First-principles data

Experimentally, Li2ZrN2 (P-3m1) has a = 3.282, c = 5.46 Å. GGA-PBEsol predicts that Li2ZrN2 in P-3m1 has a lattice constant a of 3.259 Å, a lattice constant c of 5.418 Å, a density of 4.435 g/cm³, a mean distance to the nearest neighbour of 2.104 Å, a shortest distance from N to its first shell of neighbours of 2.072 Å and a longest distance from N to its first shell of neighbours of 2.235 Å.

When unstrained SrS (Fm-3m) is measured, the refractive index is 2.107 (at 589 nm, tabulated sodium D-line value). When unstrained SrS (rock-salt, Fm-3m) is measured, the electronic permittivity is 4.4. GGA-PBEsol predicts that rock-salt SrS in Fm-3m (+4.5% biaxial strain in the (111) plane, other dimensions held) has a lowest optical phonon at the zone centre (negative if imaginary) of 147.1 cm⁻¹, a mean electronic relative permittivity of 4.683, a long-wavelength refractive index (mean over directions) of 2.164 and a birefringence (extraordinary less ordinary index) of -0.018.

SCAN predicts that cubic In₄PN₃ in P4̄3m has a calculated band gap of 0.00 eV.

vdW-DF-cx gives L12 TiPd₃ in Pm3̄m (+0.8% [001] uniaxial strain) (remark: doubtful) a density of states within about 0.2 eV of the Fermi level of 0.351 states/eV per atom.

In experiments on unstrained Ir (Fm-3m), the volume is 14.15 Å³/atom (diffraction). DFT-LDA gives face-centered cubic iridium ((001) plane strained biaxially by +3%) a volume of 14.5 Å³ per atom.

When BAs (F-43m) at ambient pressure is measured, the volume is 13.63 Å³/atom (diffraction). GGA-PBEsol gives cubic boron arsenide (at a pressure of 5 GPa) a volume of 13.2 Å³ per atom.

GGA-PBEsol predicts that tetragonal K₂IF in P4/mmm has a shear modulus (Hill average) of 8.15 GPa, a Young's modulus (Hill average) of 20.72 GPa, a highest zone-centre vibration of the computed cell of 183.3 cm⁻¹, a Poisson's ratio (Hill average) of 0.271, a longitudinal speed of sound in a polycrystal of 3.104 km/s and a transverse speed of sound in a polycrystal of 1.740 km/s.

non-SCC DFTB (tight binding) predicts that fluorite-type SiO2 in Fm-3m has an energy relative to the rutile structure of 1432 meV/atom.

WC predicts that CuAg2Sn in Fm-3m (on the lattice of LiAg2Sn) has a density of states within about 0.2 eV of the Fermi level of 0.217 states/eV per atom and a mean Fermi velocity of 11.80 10⁵ m/s.

Measurements on unstrained SiC (β (3C), F-43m) find a density of 3.21 g/cm³ (293 K). Measurements on unstrained SiC (β (cubic), F-43m) find a = 4.36 Å. GGA-PBEsol predicts that 3C-silicon carbide (+4.5% [111] uniaxial strain) has a lattice constant a of 4.412 Å, a density of 3.105 g/cm³, a mean distance to the nearest neighbour of 1.896 Å, a shortest distance from Si to its first shell of neighbours of 1.896 Å, a longest distance from Si to its first shell of neighbours of 1.954 Å and a mean transverse strain of -0.352 %.

GGA-PBEsol gives TiRuAgGa in I-4m2 (remark: without LO-TO splitting) a highest zone-center phonon frequency of 280 cm⁻¹.

MACE-MPA-0 (machine-learned potential) predicts that Ti2CuAl in P4/mmm (remark: without LO-TO splitting) has a highest zone-center phonon frequency of 302 cm⁻¹.